Relaxed structures from a DFT study of interstitial Cl in BeO (P63mc)

They can include metastable forms and reference structures, such as a clean host or a free molecule. Learned potentials proposed many of the starting structures, and made any amorphous part.

A periodic cell (Be52ClO52, charge -1), relaxed in r2SCAN with forces of up to 0.39 eV/Å left:
105
Lattice="6.7271 6.991 0 -2.6908 9.3213 0 4.0363 2.3303 8.741" pbc="T T T"
Be 1.358 8.557 0.003
Be 0.047 10.86 0.002
Be 2.71 10.88 -0.001
Be 4.055 13.208 0.001
O 6.867 8.614 1.444
O 5.399 6.163 1.489
O 4.009 8.563 1.505
O 1.397 3.916 1.616
O 0.027 6.222 1.629
O 2.72 6.225 1.599
Be 5.444 7.791 1.575
O -1.354 8.565 1.643
O 1.35 8.563 1.627
O 0.048 10.872 1.639
O 2.72 10.878 1.646
O 5.404 10.861 1.646
O 1.387 13.19 1.62
O 4.061 13.209 1.645
Be 4.059 5.425 2.14
Be 2.694 7.779 2.149
Be -1.299 10.116 2.14
Be 6.789 10.13 2.122
Be 2.726 3.118 2.154
Be 1.393 5.466 2.19
Be 0.007 7.771 2.16
Be 1.38 10.101 2.181
Be 4.057 10.077 2.185
Be 2.724 12.428 2.18
Be 5.417 12.428 2.167
Be 4.032 14.763 2.182
Cl 5.6 7.876 3.445
O 4.057 5.314 3.743
O 2.715 3.093 3.811
O 1.396 5.475 3.822
O -0.017 7.772 3.805
O 2.599 7.841 3.753
O 8.186 7.78 3.814
O 1.378 10.117 3.826
O 4.046 10.102 3.845
O 6.824 10.178 3.804
O 2.726 12.42 3.819
O 5.421 12.418 3.807
O 4.046 14.732 3.837
Be 4.047 3.849 4.33
Be 1.414 3.97 4.346
Be 1.309 8.55 4.332
Be 6.78 13.205 4.34
Be 7.016 8.705 4.403
Be 0.069 10.882 4.355
Be 2.723 10.89 4.364
Be 5.405 10.871 4.352
Be 4.087 13.186 4.356
Be 5.38 15.518 4.358
Be 2.94 6.364 4.484
Be 5.299 6.029 4.585
Be 3.838 8.543 4.6
O 4.338 7.149 5.141
O 4.009 3.874 5.996
O 6.721 8.522 5.96
O 9.411 8.543 6.008
O 1.314 8.553 5.99
O 5.406 10.881 6.006
O 8.066 10.854 6.012
O 2.653 10.963 5.999
O 4.118 13.122 6
O 6.73 13.201 6
O 5.42 15.507 6.008
O 2.591 6.177 6.12
O 5.559 5.872 6.208
O 3.823 8.841 6.226
Be 5.23 7.673 6.379
Be 2.687 3.104 6.519
Be 8.055 7.726 6.521
Be 1.366 10.103 6.515
Be 6.702 10.067 6.523
Be 5.432 12.403 6.535
Be 2.704 12.472 6.505
Be 6.754 14.75 6.532
Be 4.043 5.44 6.562
Be 2.656 7.8 6.604
Be 3.999 10.259 6.624
Be 8.042 12.415 6.551
Be 4.173 14.632 6.621
O 8.064 7.741 8.149
O 5.366 7.758 8.147
O 2.738 12.443 8.145
O 4.033 5.467 8.188
O 2.68 7.765 8.245
O 6.712 10.077 8.155
O 9.432 10.098 8.2
O 5.422 12.425 8.196
O 8.057 12.428 8.194
O 6.758 14.758 8.193
O 8.105 17.083 8.158
O 6.805 5.398 8.257
O 4.044 10.173 8.263
Be 4.129 3.937 8.61
Be 9.425 8.477 8.626
Be 8.018 10.895 8.645
Be 5.417 6.224 8.683
Be 6.708 8.522 8.683
Be 4.05 8.562 8.698
Be 2.694 10.901 8.736
Be 9.416 13.202 8.729
Be 5.416 15.518 8.737

A periodic cell (Be52ClO52, charge +3), relaxed in r2SCAN with forces of up to 0.63 eV/Å left:
105
Lattice="6.7271 6.991 0 -2.6908 9.3213 0 4.0363 2.3303 8.741" pbc="T T T"
Be 1.359 3.888 0.009
Be -0.002 6.214 0.005
Be 1.304 8.554 0.011
Be 0.022 10.871 0.001
Be 5.392 10.885 0.011
Be 1.327 13.165 0.01
Be 4.697 7.387 1.121
O 5.283 5.935 1.455
O 3.845 8.595 1.525
O 2.728 6.242 1.635
O 2.708 10.887 1.649
O 4.058 13.162 1.647
O 4.013 3.823 1.666
O 1.377 3.923 1.668
O 0.011 6.204 1.659
O -1.359 8.547 1.664
O 1.291 8.55 1.663
O 0.065 10.872 1.66
O 5.407 10.855 1.67
O 6.97 8.699 1.771
Be 2.7 3.09 2.212
Be 3.971 5.316 2.195
Be 1.369 5.476 2.189
Be -0.005 7.738 2.194
Be 2.594 7.795 2.199
Be 1.401 10.104 2.192
Be 4.03 10.126 2.175
Be 2.695 12.412 2.193
Be 5.39 12.425 2.195
Be 4.068 14.655 2.164
Be -1.074 10.027 2.268
Be 6.777 10.315 2.277
Cl 5.999 7.669 2.576
O 4.066 5.442 3.838
O 1.383 5.475 3.838
O 0 7.768 3.836
O 2.715 7.789 3.829
O 1.374 10.101 3.848
O 4.048 10.124 3.824
O 5.397 12.429 3.838
O 4.033 14.753 3.83
O 2.706 3.112 3.873
O 8.137 7.784 3.897
O 6.786 10.16 3.893
O 2.699 12.444 3.851
O 5.476 7.956 4.05
Be 4.043 3.856 4.394
Be 1.402 3.959 4.405
Be 2.712 6.243 4.385
Be 1.333 8.546 4.378
Be 3.903 8.671 4.43
Be 0.08 10.886 4.412
Be 2.701 10.902 4.372
Be 5.388 10.905 4.402
Be 4.063 13.171 4.384
Be 6.737 13.213 4.379
Be 5.407 15.509 4.41
Be 5.397 5.952 4.509
Be 6.975 8.718 4.566
O 2.711 6.227 6.019
O 5.392 6.205 6.046
O 1.359 8.535 6.011
O 4.046 8.557 6.02
O 2.713 10.877 6.014
O 5.385 10.884 6.027
O 4.039 13.204 6.026
O 6.73 13.214 6.015
O 5.381 15.524 6.026
O 4.03 3.88 6.074
O 9.44 8.548 6.065
O 6.765 8.572 6.089
O 8.094 10.89 6.063
Be 2.68 3.098 6.51
Be 1.398 10.072 6.529
Be 2.716 12.413 6.55
Be 8.077 12.478 6.531
Be 4.024 5.452 6.571
Be 8.081 7.732 6.562
Be 2.698 7.768 6.567
Be 5.381 7.776 6.577
Be 4.05 10.115 6.576
Be 6.713 10.134 6.576
Be 5.393 12.437 6.562
Be 4.061 14.737 6.591
Be 6.737 14.757 6.558
O 4.034 5.422 8.224
O 6.715 5.419 8.222
O 2.715 7.749 8.21
O 8.035 7.72 8.17
O 5.372 7.758 8.205
O 4.034 10.098 8.215
O 6.687 10.104 8.19
O 2.684 12.418 8.227
O 5.386 12.431 8.212
O 8.068 12.501 8.172
O 6.723 14.774 8.21
O 8.132 17.033 8.167
O 9.377 10.058 8.399
Be 4.062 3.892 8.557
Be 9.452 8.297 8.562
Be 7.871 11.05 8.628
Be 6.692 8.527 8.702
Be 2.704 10.856 8.736
Be 6.708 13.248 8.739
Be 8.101 15.483 8.731

A periodic cell (Be52ClO52, net moment 1 μB), relaxed in r2SCAN with forces of up to 0.35 eV/Å left:
105
Lattice="6.7271 6.991 0 -2.6908 9.3213 0 4.0363 2.3303 8.741" pbc="T T T"
Be 0.032 1.585 -0.001
Be 0.027 6.254 0.014
Be -1.33 8.578 0.008
Be 5.419 10.901 0.003
O 0.578 11.2 1.157
O 1.357 3.873 1.646
Cl 4.123 4.046 1.635
O 1.331 8.623 1.631
O 4.04 8.579 1.643
O 0.052 6.251 1.659
O 2.695 6.325 1.65
O 5.424 6.329 1.662
O -1.391 8.519 1.659
O 6.689 8.571 1.656
O 2.857 10.87 1.659
O 5.444 10.9 1.657
O 4.124 13.203 1.651
Be 1.389 5.46 2.185
Be 0.004 7.828 2.186
Be 2.655 7.874 2.18
Be 5.365 7.858 2.189
Be 4.115 10.1 2.199
Be 6.747 10.112 2.196
Be 1.339 10.176 2.16
Be 5.472 12.45 2.183
Be 4.032 14.736 2.193
Be 2.49 2.871 2.255
Be 4.057 5.825 2.312
Be 2.98 12.295 2.288
Be 7.781 7.61 2.361
O -0.374 10.65 2.606
O 1.373 5.471 3.827
O 0.002 7.816 3.836
O 2.685 7.807 3.834
O 5.326 7.819 3.837
O 4.092 10.121 3.848
O 6.762 10.112 3.845
O 5.424 12.449 3.831
O 4.01 14.725 3.845
O 2.728 3.208 3.907
O 4.051 5.534 3.882
O 1.468 10.116 3.887
O 2.749 12.426 3.869
O 7.798 7.639 4.069
Be 0.02 10.88 4.255
Be 6.768 13.241 4.344
Be 1.375 3.922 4.393
Be 4.065 3.931 4.386
Be 2.687 6.268 4.398
Be 5.397 6.277 4.387
Be 1.365 8.596 4.376
Be 4.018 8.582 4.388
Be 2.743 10.877 4.413
Be 5.422 10.893 4.369
Be 4.068 13.203 4.383
Be 5.354 15.485 4.431
Be 6.641 8.583 4.451
O 4.077 3.927 6.027
O 2.709 6.25 6.032
O 5.387 6.271 6
O 1.372 8.57 6.024
O 4.039 8.579 6.038
O 9.439 8.578 5.983
O 2.721 10.905 6.05
O 5.404 10.891 5.997
O 8.088 10.911 6.035
O 4.064 13.222 6.008
O 6.777 13.227 5.974
O 6.695 8.608 6.072
O 5.416 15.527 6.06
Be 2.717 3.134 6.53
Be 8.087 7.838 6.47
Be 1.353 10.131 6.537
Be 5.443 12.437 6.485
Be 4.022 14.795 6.473
Be 6.786 14.755 6.516
Be 4.056 5.474 6.557
Be 2.709 7.801 6.567
Be 5.382 7.809 6.58
Be 4.059 10.131 6.566
Be 6.742 10.146 6.574
Be 2.711 12.449 6.553
Be 8.103 12.455 6.562
O 6.71 5.522 8.048
O 8.098 7.848 8.131
O 5.476 12.411 8.067
O 4.066 5.467 8.203
O 2.725 7.798 8.214
O 5.398 7.803 8.226
O 4.055 10.131 8.214
O 6.751 10.141 8.213
O 9.451 10.135 8.191
O 2.728 12.462 8.208
O 8.119 12.461 8.203
O 6.775 14.768 8.153
O 8.084 17.116 8.205
Be 5.399 15.58 8.342
Be 4.126 13.252 8.507
Be 5.407 6.238 8.724
Be 6.746 8.6 8.72
Be 9.444 8.599 8.717
Be 5.4 10.925 8.718
Be 8.101 10.914 8.727
Be 6.758 13.217 8.736
Be 8.108 15.557 8.726

A periodic cell (Be52ClO52, charge +3), relaxed in r2SCAN with forces of up to 0.24 eV/Å left:
105
Lattice="6.7271 6.991 0 -2.6908 9.3213 0 4.0363 2.3303 8.741" pbc="T T T"
Be 0.003 6.214 0.006
Be 2.686 6.208 0
Be 1.323 8.553 0.006
Be 5.387 10.883 0.003
Be 1.351 13.171 0.007
Be 4.048 13.178 0.008
Be 5.318 7.722 1.158
O 6.817 8.584 1.52
O 1.381 3.902 1.64
O 4.051 3.872 1.648
O 2.703 6.218 1.646
O 5.37 6.181 1.563
O 1.342 8.544 1.646
O 4.012 8.545 1.56
O 0.042 10.873 1.641
O 0.006 6.212 1.652
O -1.35 8.551 1.653
O 2.718 10.868 1.652
O 5.4 10.862 1.66
O 4.044 13.208 1.657
Be -1.223 10.07 2.135
Be 6.779 10.202 2.136
Be 2.718 3.103 2.173
Be 4.006 5.399 2.173
Be 1.353 5.457 2.174
Be 0.001 7.754 2.18
Be 2.649 7.753 2.17
Be 1.383 10.092 2.175
Be 4.049 10.111 2.18
Be 2.706 12.423 2.183
Be 5.389 12.437 2.185
Be 4.052 14.742 2.179
Cl 5.846 8.026 3.176
O 2.706 3.089 3.849
O 3.997 5.353 3.832
O 1.35 5.459 3.83
O -0.037 7.765 3.83
O 2.604 7.773 3.823
O 8.171 7.789 3.85
O 1.379 10.089 3.837
O 4.052 10.053 3.848
O 6.816 10.156 3.848
O 2.705 12.415 3.842
O 5.385 12.411 3.833
O 4.002 14.766 3.845
O 4.884 7.477 4.218
Be 4.04 3.826 4.374
Be 1.439 3.981 4.381
Be 2.666 6.215 4.371
Be 1.275 8.536 4.373
Be 0.132 10.886 4.385
Be 2.714 10.887 4.37
Be 5.384 10.884 4.393
Be 4.059 13.172 4.372
Be 6.715 13.206 4.369
Be 5.374 15.508 4.395
Be 5.322 5.909 4.52
Be 3.743 8.637 4.526
Be 7.259 8.842 4.598
O 4.036 3.869 6.044
O 2.699 6.221 6.013
O 1.337 8.536 6.017
O 9.428 8.544 6.036
O 6.754 8.553 6.016
O 2.703 10.868 6.012
O 5.386 10.869 6.022
O 8.091 10.874 6.033
O 4.052 13.196 6.013
O 6.731 13.204 6.011
O 5.378 15.526 6.022
O 5.389 6.163 6.091
O 3.998 8.565 6.098
Be 2.701 3.1 6.529
Be 1.38 10.072 6.54
Be 2.725 12.414 6.531
Be 8.071 12.461 6.535
Be 4.011 5.436 6.57
Be 8.087 7.718 6.575
Be 2.658 7.754 6.601
Be 5.373 7.76 6.584
Be 4.04 10.125 6.596
Be 6.704 10.125 6.572
Be 5.397 12.43 6.556
Be 4.066 14.725 6.59
Be 6.729 14.748 6.56
O 6.742 5.422 8.217
O 4.045 5.455 8.196
O 8.064 7.74 8.19
O 2.692 7.755 8.226
O 5.395 7.773 8.203
O 4.038 10.102 8.222
O 6.708 10.096 8.188
O 2.728 12.415 8.178
O 5.402 12.424 8.202
O 8.075 12.453 8.181
O 6.733 14.758 8.207
O 8.099 17.063 8.184
O 9.422 10.088 8.283
Be 4.158 3.936 8.577
Be 9.432 8.384 8.613
Be 7.95 10.957 8.612
Be 5.415 6.23 8.728
Be 2.704 10.863 8.733
Be 4.078 13.199 8.728
Be 6.725 13.222 8.738
